Calculated properties

LDA (VWN) run on B19 NbPt, +1.6% uniaxial strain along [001] finished: computed VBM–CBM gap = 0.0 eV; vs expt.: unstrained NbPt (phase not stated): band gap 0 eV (a metal, no gap)
HSE12s run on trigonal In5AlP4As2 (space group P3m1), on the lattice of In5AlP4Sb2 finished: computed VBM–CBM gap = 0.7 eV
DFT-HSE06 run on hexagonal CoSnO2 (space group P63/mmc), on the lattice of CrSnO2 finished: computed VBM–CBM gap = 0.0 eV
DFT-PBEsol run on rhombohedral NaScTe2 (space group R-3m) finished: computed VBM–CBM gap = 0.5 eV; vs expt.: band gap 1.2 eV (powder, optical absorption)
HSEsol run on rhombohedral Hf2CS (space group R-3m) finished: computed VBM–CBM gap = 0.0 eV
DFT-HSE06 run on orthorhombic Li2CdSiSe2Te2 (space group Fmm2) finished: computed VBM–CBM gap = 1.8 eV
vdW-DF3-opt2 run on rhombohedral CdHg4S4Se (space group R3m) finished: computed VBM–CBM gap = 0.0 eV
DFT-r2SCAN run on CoZrF6 (space group R-3), at 3 GPa (remark: doubtful: two programs disagree under PBEsol) finished: computed VBM–CBM gap = 1.8 eV